Simulation summary

crystal; space group; system; functional; remark; calculated widest gap near the Fermi level [eV]; calculated gap between filled and empty levels [eV]; lab value
Au1 Cs1 P1 Rb1; P21/m; -; HSE06; -; 1.382; 1.382; -
ordered GaTe0.25Se0.75; Pmn21; S_Te, 1 in every 4 substituted; r2SCAN+D3(BJ); -; 1.258; 1.258; -
β-ZnP2; -; Cd_Zn (site 1 of 2), 1 in every 8 substituted; HSE12; -; 1.603; 1.603; undoped ZnP2 (beta, monoclinic, P21/c): band gap 1.6 eV (exciton optical spectroscopy)
Zn2SiO4-V; Imma; Sn substituting for Si, 1 in 4; HISS; -; 4.454; 4.454; undoped Zn2SiO4 (willemite, R-3): band gap 5.4 eV
AgBiW2O8; C2/m; -; CAM-B3LYP; -; 6.737; 6.737; -
Al1 Li1 Pd1 Zr1; F-43m; Y_Zr, 1 in every 8 substituted; HSE06; -; 0.981; 0.000; -
ordered Si0.5Ge0.5; P3m1; As_Ge (site 1 of 3), 1 in every 12 substituted; WC; -; 0.215; 0.000; Si0.5Ge0.5 (alloy, amorphous): optical gap 1.45 eV (film, hydrogenated a-Si,Ge:H, about 50 at.% Ge, glow discharge, Tauc plot)
Ag1 Al1 Mg2 S4; I-42m; Zn_Mg, 1 in every 10 substituted; DD-RSH-CAM; -; 4.341; 4.341; -
ordered Sc0.75Al0.25N; P2/m; Sc_Al^{0}, cell size N_atoms = 32; HISS; -; 1.761; 1.761; -
N8 Sc5 Y3; Cm; V_Sc^{0} (site 1 of 5), cell size N_atoms = 32; BEEF-vdW; -; 0.635; 0.000; -
In1 N7 Sc4 Y2; Imm2; V_N^{0} (site 4 of 7), cell size N_atoms = 28; HSE06; -; 0.744; 0.000; -
Al3N2P; Cm; Ge substituting for Al (site 5 of 6), 1 in 36; HSE06; doubtful: the cell isn't fully relaxed; 0.693; 0.000; -
ZnO; F-43m; Te substituting for O, 1 in 16; HSE12; -; 2.016; 2.016; undoped ZnO (zinc blende, F-43m): band gap 3.27 eV
Ba2 Se4 Si1; P21/m; Rb_Ba (11-fold site), Rb doping level: 12.5%; LDA; -; 1.929; 0.000; -
stannite-type Ag2ZnSnS4; -; Gd_Ag, 1 in every 8 substituted; HSE06; -; 0.740; 0.000; -
Ge1 N8 Sc6 Zn1; P-42m; -; HSE06; -; 2.936; 2.936; -